Simulation summary

* Sr2CdO3 in P-3m1, (10-10) facet, thickness t = 15.4 Å: HSE06 average distance from each atom to its closest neighbor 2.286 Å, separation of the film's two opposite outermost atomic planes 14.18 Å, minimum interatomic distance 2.136 Å
* SrIn2Bi in Pmmn, (100) facet, thickness t = 9.7 Å: r2SCAN+SOC N(E) within ~0.2 eV of E_F 0.359 states/eV per atom
* CsRbTlBi, (010)-oriented film, about 9 Å thick, orientation given in the ordered crystal's axes, with sodium in place of the outermost rubidium: TM (remark: doubtful: the gap is so narrow that the bands may be crossed or inverted) calculated minimum vertical band gap 0.483 eV
* epsilon-InSe in P-6m2, Cd substituting for Se (site 1 of 2), 1 in 16: DD-RSH-CAM calculated width of the largest electronic gap close to E_F 0.582 eV [expt.: undoped InSe (P-6m2): band gap 1.31 eV (4 K, near-band-edge photoluminescence peak)]
* Rh8Ni in I4/mmm, (110) facet, thickness t = 22.5 Å: HSE06 N(E) within ~0.2 eV of E_F 1.069 states/eV per atom
* La2GeMoO8 in I-4, neutral Ge-site vacancy, 48-atom supercell: r2SCAN average displacement of first-nearest-neighbor atoms away from the defect site 0.380 Å, maximum atomic displacement in the host lattice 0.588 Å
* La2YCu3O6 in C2/m, (110) facet, thickness t = 10.8 Å: LDA electron affinity χ 1.90 eV
* BiSbAs2 in R3m: rVV10 N(E) within ~0.4 eV of E_F 0.191 states/eV per atom